First-principles data

We ran DFT (PBEsol) on Ru6Ge2Si [P-6] (remark: doubtful) and found that its phonon contribution to the basal-plane electrical resistivity at 300 K is 291.6 μΩ cm, its c-axis resistivity due to electron-phonon scattering at 300 K is 117.0 μΩ cm, its electron-phonon coupling constant λ is 0.858 and its electronic MFP λ_e (T = 300 K) is 1.312 nm.
We ran SevenNet-l3i5 (machine-learned potential) on orthorhombic intermetallic Au5ZnAl2 [Cmmm] (remark: doubtful: it relaxed to a cell whose proportions differ from the given one's by over 8%) and found that its mean atomic volume is 16.9 Å³ per atom.
We ran HSE06 hybrid DFT on rhombohedral nickel tin oxide (NiSnO3) [R3c] (remark: not the ground state) and found that its heat of formation is -1.58 eV per atom.
When beta-RbSiH3 is calculated with SCAN+rVV10, the heat of formation is -0.21 eV per atom.
We ran rVV10 on trigonal TaHfS3Se [P3m1] and found that its lowest optical-branch frequency at the BZ center (negative for an imaginary mode) is 24.20 1/cm.
We ran v2-sregTM on hexagonal ordered NbSe0.75S0.25 [P-6m2] (P = 15 GPa) (remark: doubtful: the average over energy may be far from the value at the Fermi level itself, and can even change the other way) and found that its density of electronic states g(E) within roughly 0.2 eV on either side of the Fermi level is 0.495 states/eV per atom.
When trigonal intermetallic YScCu2Ga2 [P-3m1] (P = 9 GPa) is calculated with HSEsol, the computed bandgap energy is 0.00 eV.
We ran DFT (PBEsol) on WC-type MoP (shear strain of +2.25% between the [11-20] and [1-100] directions) (remark: without LO-TO splitting) and found that its highest optical phonon frequency at Γ is 412 1/cm. Experimentally, unstrained MoP (P-6m2) has a highest zone-centre phonon of 409 cm⁻¹ (single crystal, Raman at room temperature).
We ran r2SCAN meta-GGA on trigonal gallium aluminum nitride (GaAl2N3) [P3m1] (-3% strain applied along the [0001] axis) and found that its average Poisson strain is 0.521 %.
We ran BLYP on tetragonal intermetallic Sc3PtIn2 [P4/mmm] and found that its lowest optical-branch frequency at the BZ center (negative for an imaginary mode) is 45.44 1/cm.
We ran DFT (PBEsol) on monoclinic intermetallic Ba8CuAu3 [C2/m] and found that its density of electronic states g(E) within roughly 0.4 eV on either side of the Fermi level is 0.902 states/eV per atom, its frequency of the highest optical mode at Γ in the computed cell is 102.7 1/cm and its ΔE_mix vs. I4/mmm Ba2Cu and I4/mmm Ba2Au is 0.301 meV/atom.
When CoCu8 [I4/mmm] is calculated with r2SCAN meta-GGA, the heat of formation is 0.05 eV per atom.
When monoclinic ordered Ta0.5Nb0.5As2 [Cm] (+3% strain applied along the [001] axis) is calculated with MACE-MPA-0 (machine-learned potential), the strain energy E_s is 9.237 meV/atom and the uniaxial stress (+ tensile, − compressive) is 5.459 GPa.
When tetragonal Li2Bi2O2SSe [P4mm] is calculated with rVV10, the lowest optical-branch frequency at the BZ center (negative for an imaginary mode) is 41.65 1/cm.
When trigonal ordered Cs0.5Rb0.5ZnP [P-3m1] is calculated with PET-OMat-S (machine-learned potential), the VRH shear modulus G is 21.10 GPa, the VRH Young's modulus is 52.29 GPa, the single-crystal elastic constant C11 is 93.01 GPa, the single-crystal elastic constant C12 is 27.01 GPa, the single-crystal elastic constant C13 is 7.97 GPa and the single-crystal elastic constant C33 is 49.46 GPa.
We ran TM on tetragonal niobium cobalt palladium silicide (NbCoPdSi2) [I-4m2] and found that its magnetization M is 0.09 μB per atom.